DFT results

When tetragonal Ag1 Cu4 [#87] is calculated with DFT-PBEsol, the formation enthalpy is 0.1 eV atom⁻¹. We ran SCAN+rVV10 on trigonal Be3 Hg3 Se1 Te5 [#156] and found that its formation enthalpy is -0.2 eV atom⁻¹. We ran rMS-RPBEl on tetragonal Hg1 Te1 [#136] (remark: doubtful: it includes the strain energy of another functional's geometry) and found that its formation enthalpy is -0.2 eV atom⁻¹. In experiments on Hg1 Te1 (F-43m), the formation enthalpy is -33.9 kJ/mol (298 K). We ran RPA@r2SCAN on trigonal Ag2 In3 Ni1 [#156] and found that its formation enthalpy is 0.1 eV atom⁻¹. We ran PET-OMat-S (machine-learned potential) on monoclinic Au2 Sn1 Sr1 Zn1 [#5] and found that its formation enthalpy is -0.5 eV atom⁻¹. When rhombohedral K2 O1 [#166] is calculated with DFT-PBEsol, the formation enthalpy is -1.0 eV atom⁻¹. Experiment gives K2 O1 (anti-fluorite, Fm-3m) a formation enthalpy of -86.4 kcal/mol (298 K). When rhombohedral O6 Pb2 Pt1 Zn1 [#146] is calculated with DFT-PBEsol, the formation enthalpy is -1.0 eV atom⁻¹. We ran revTPSS on rhombohedral Ni3 Ti1 [#166] (remark: doubtful: it includes the strain energy of another functional's geometry) and found that its formation enthalpy is -0.5 eV atom⁻¹. Experimentally, Ni3 Ti1 (P63/mmc) has a formation enthalpy of -175 kJ/mol (solution calorimetry in liquid Al). We ran DFT-PBEsol on Au2HgSnS2Te2 [Fmm2] and found that its formation enthalpy is -0.1 eV atom⁻¹. We ran DFT-r2SCAN on Al2NbB4 [Immm] and found that its formation enthalpy is -0.3 eV atom⁻¹. When trigonal Al1 Sb1 Sn1 [#164] is calculated with DFT-HSE06 (remark: doubtful: it includes the strain energy of another functional's geometry), the formation enthalpy is -0.1 eV atom⁻¹. When rhombohedral Pb5 S1 Se2 Te2 [#166] (R-3m order with 14% unlike pairs) is calculated with DFT-r2SCAN, the formation enthalpy is -0.6 eV atom⁻¹. We ran r2SCAN+SOC on monoclinic Cd1 Pb2 S2 Se1 [#12] (remark: doubtful: it includes the strain energy of another functional's geometry) and found that its formation enthalpy is -0.6 eV atom⁻¹. When monoclinic N8 Si3 Sn3 [#5] is calculated with DFT-PBEsol (remark: doubtful: two programs disagree under PBEsol), the formation enthalpy is -0.4 eV atom⁻¹. When NpSi3 [P4/mmm] is calculated with GAM, the formation enthalpy is -1.1 eV atom⁻¹. We ran DFT-PBEsol on CaSr2PdO5 [Immm] and found that its formation enthalpy is -2.1 eV atom⁻¹. We ran DFT-PBEsol on Rb3TaSeTe3 [Cmc21] (Cm order with 40% unlike pairs) and found that its formation enthalpy is -0.8 eV atom⁻¹. When orthorhombic Bi1 In1 O3 [#54] is calculated with MS1, the formation enthalpy is -1.3 eV atom⁻¹. When tetragonal Si2 W1 Zr2 [#127] is calculated with LAK (remark: doubtful: it includes the strain energy of another functional's geometry), the formation enthalpy is -0.7 eV atom⁻¹. When cubic Pd1 Te1 [#216] is calculated with PET-OMAD-S (machine-learned potential), the formation enthalpy is -0.1 eV atom⁻¹. As measured, Pd1 Te1 (P63/mmc) has a formation enthalpy of -9 kcal/mol, or -0.195 eV/atom (298 K). When Sc3Cu4Si4 [Immm] is calculated with PET-OMat-S (machine-learned potential), the formation enthalpy is -0.6 eV atom⁻¹. We ran OFR2 on Fe4IrCuGe2 [P-4m2] (remark: doubtful: it includes the strain energy of another functional's geometry) and found that its formation enthalpy is 0.0 eV atom⁻¹. When C15 UIr2 is calculated with DFT-r2SCAN (remark: doubtful), the formation enthalpy is -0.7 eV atom⁻¹. When monoclinic C3H5AuFAs [#11] is calculated with r2SCAN+D3(BJ), the formation enthalpy is 0.0 eV atom⁻¹.